TcMnF$_{6}$ [#225] by r2SCAN+U → mean atomic volume 16.4 A^3/atom
matlockite-type BaIF [P4/nmm] by HSEsol → mean atomic volume 28.0 A^3/atom [observed: volume 28.74 Å³/atom (diffraction)]
BiNi$_{3}$Mg$_{2}$ [#164] by r²SCAN → mean atomic volume 14.9 A^3/atom
Cd$_{2}$Li [#71] by r²SCAN → mean atomic volume 19.1 A^3/atom
FeLiSe$_{2}$ [#7] by r²SCAN → mean atomic volume 22.4 A^3/atom
K$_{2}$SiH$_{7}$ [#166] by PBE → mean atomic volume 12.8 A^3/atom
AgCs$_{3}$Se [#62] by r²SCAN → mean atomic volume 57.0 A^3/atom
Ca3La2Bi4 [P-3m1] by r²SCAN → mean atomic volume 39.1 A^3/atom
RhCoV$_{6}$ [#200] by r²SCAN → mean atomic volume 12.9 A^3/atom
Be$_{2}$Mn [#227] by PBE → mean atomic volume 8.6 A^3/atom
TaYCa$_{2}$O$_{6}$ [#14] by r²SCAN → mean atomic volume 13.1 A^3/atom
yttrium oxyiodide [#129] by vdW-DF-cx → mean atomic volume 23.2 A^3/atom
KIOF$_{4}$ [#6] by r²SCAN → mean atomic volume 19.4 A^3/atom
BiDyBa$_{2}$O$_{6}$ [#225] by PBE → mean atomic volume 16.4 A^3/atom [observed: volume 15.81 Å³/atom (diffraction)]
Ag$_{3}$Rb$_{3}$F$_{13}$ [#12] by r²SCAN → mean atomic volume 17.6 A^3/atom
BaAlBO4 [P21/c] by r²SCAN → mean atomic volume 12.6 A^3/atom
Cs$_{2}$SiAs$_{2}$ [#72] by PBE → mean atomic volume 37.3 A^3/atom [observed: volume 35.06 Å³/atom (diffraction)]
TaRhSr$_{2}$O$_{6}$ [#87] by r2SCAN+rVV10 → mean atomic volume 12.4 A^3/atom
Yb2AlSi2 [P4/mbm] by r²SCAN → mean atomic volume 19.9 A^3/atom [observed: volume 19.34 Å³/atom (diffraction)]
Al$_{16}$Ba$_{5}$S$_{29}$ [#1] by HSEsol → mean atomic volume 23.1 A^3/atom
TlC$_{3}$F [#166] by r2SCAN+rVV10 → mean atomic volume 15.9 A^3/atom
Eu$_{3}$NaO$_{2}$F$_{3}$ [#160] by PBE → mean atomic volume 16.4 A^3/atom
Al$_{2}$Cd$_{4}$Li$_{7}$P$_{7}$ [#1] by r²SCAN → mean atomic volume 18.2 A^3/atom
Ta$_{3}$K$_{2}$Se$_{9}$ [#8] by r²SCAN → mean atomic volume 30.6 A^3/atom